Simulation summary

V4CN3 (P3m1), -2.25% uniaxial strain along [11-20], other dimensions held
functional: PBE
density of states within about 0.2 eV of the Fermi level: 0.707 states/eV per atom
energy relative to the unstrained cell: 4.476 meV/atom
uniaxial stress, positive in tension: -5.768 GPa

CoSbO3 (P4mm, no. 99), +0.8% biaxial strain in the (001) plane
functional: rev-vdW-DF2
net moment: 0.00 μB/atom

Nb5MoC3O3 (P3m1, no. 156), on the lattice of Nb5MoC3N3
functional: LAK
density of states within about 0.4 eV of the Fermi level: 0.412 states/eV per atom

Na3LiNb4O12 (C2), -1.5% biaxial strain in the (001) plane
functional: r²SCAN
hole mass (harmonic mean over directions): 4.166 m_e
energy relative to the unstrained cell: 4.918 meV/atom
mean in-plane stress, positive in tension: -3.971 GPa

RbCl (Pm-3m)
functional: GLLB-SC
remark: doubtful
hole mass (harmonic mean over directions): 1.736 m_e

Zn8Se7Te (R3m, no. 160), +0.75% uniaxial strain along [0001]
functional: PET-OMat-S (machine-learned potential)
energy relative to the unstrained cell: 0.399 meV/atom
uniaxial stress, positive in tension: 0.685 GPa

KNaNiF4 (Fmm2, no. 42), at 5 GPa
functional: PET-OMat-S (machine-learned potential)
volume: 13.4 Å³/atom

lithium metathioborate (P3m1, no. 156), -1% uniaxial strain along [0001]
functional: LDA
lowest optical phonon at the zone centre (negative if imaginary): 121.9 cm⁻¹
mean electronic relative permittivity: 6.363
long-wavelength refractive index (mean over directions): 2.522

HfNbC2 (P4/mmm, no. 123)
functional: vdW-DF
bulk modulus: 256 GPa

octalithium plumbate (R-3, no. 148), -1.6% uniaxial strain along [0001]
functional: PBE0@PBE
calculated band gap: 4.88 eV

MgZn5Te6 (Pmm2, no. 25)
functional: PBEsol
transverse speed of sound in a polycrystal: 1.974 km/s
elastic Debye temperature: 214.3 K

Hf2TeSeS2, sheet, +1.5% biaxial strain in its plane
functional: LDA
remark: doubtful
electron affinity: 5.18 eV

LaScSi2O7 (C2, no. 5), at 16 GPa
functional: PBEsol
longest distance from La to its first shell of neighbours: 2.456 Å
change in volume: -12.20 %

TaNbC (P3m1, no. 156), -1.5% biaxial strain in the (0001) plane
functional: LDA
volume: 13.2 Å³/atom

barium hydride (Pnma, no. 62)
functional: PBEsol
volume: 17.8 Å³/atom
measured: volume = 18.54 Å³/atom (diffraction)

La2ScAlO6 (P4/mmm, no. 123)
functional: PBE
volume: 12.3 Å³/atom

BiSbSe3 (R3m, no. 160), at 8 GPa
functional: r²SCAN+D3(BJ)
density of states within about 0.2 eV of the Fermi level: 0.113 states/eV per atom

K2Li4Mn2O5 (P2_1/c, no. 14)
functional: PBE+U
largest spin moment on one atom: 4.430 μB

Na2Li2SSe (R3m, no. 160)
functional: PBE
lowest optical phonon at the zone centre (negative if imaginary): 83.20 cm⁻¹

CuO (P42/mmc), -1.5% biaxial strain in the (001) plane
functional: PBE
density of states within about 0.2 eV of the Fermi level: 0.562 states/eV per atom
mean Fermi velocity: 2.955 10⁵ m/s
energy relative to the unstrained cell: 3.956 meV/atom
mean in-plane stress, positive in tension: -2.852 GPa

KLaTi2O6 (Amm2, no. 38), +3.38% shear strain between [100] and [001]
functional: PBEsol+U
hole mass (harmonic mean over directions): 1.253 m_e

carbon dioxide (P6_222, no. 180), at 9 GPa
functional: LDA
remark: doubtful
hole mass (harmonic mean over directions): 1.524 m_e

IrMn (Pm-3m, no. 221)
functional: MACE-MPA-0 (machine-learned potential)
volume: 14.1 Å³/atom
measured: IrMn (P4/mmm): volume = 13.53 Å³/atom (diffraction)

Sr2ZrTiO6 (Fm-3m), -2% uniaxial strain along [001]
functional: PBE
calculated band gap: 2.37 eV